r2SCAN run on Zn16S15Br (I-43m) finished: mass density = 4.15 g/cm³, formation energy ΔEcp relative to the most competing phases = 67 meV per atom, cohesive energy Ec = 3.06 eV/atom, N(EF) = 0.10 per eV per atom
HSE06 run on SrAlGeH (P3m1) finished: theoretical smallest valence-to-conduction band separation at the same k-point = 1.79 eV
r2SCAN run on Zr2ON2 (C2/m) finished: volume per atom = 12 Å3/atom
PBEsol run on ThCr2Si2-type SrCo2Si2 (I4/mmm) finished: mass density = 5.46 g/cm³, N(EF) = 0.38 per eV per atom
r2SCAN, against HSE06's band edges run on wurtzite AlN, substitutional Pd on the Al site finished: donor depth below Ec = 4.20 eV, acceptor level above the VBM = 2.79 eV, trap depth of the deepest defect level, relative to the nearest band edge = 2.79 eV
PBEsol run on BaAlGeH (P3m1) finished: formation energy per atom = -0.6 eV/atom
HSE06 run on oldhamite (CaS) finished: theoretical smallest valence-to-conduction band separation at the same k-point = 4.32 eV [experiment: smallest direct gap = 5.34 eV (NaCl structure, 2 K, at X)]
r2SCAN run on Tl3PO4 (P6_3) finished: mass density = 7.34 g/cm³, formation energy ΔEcp relative to the most competing phases = -190 meV per atom, cohesive energy Ec = 4.31 eV/atom
r2SCAN run on FeGa3 (P4_2/mnm) finished: formation energy per atom = -0.1 eV/atom [experiment: formation enthalpy = -99.2 kJ/mol (powder, 298 K, direct synthesis calorimetry)]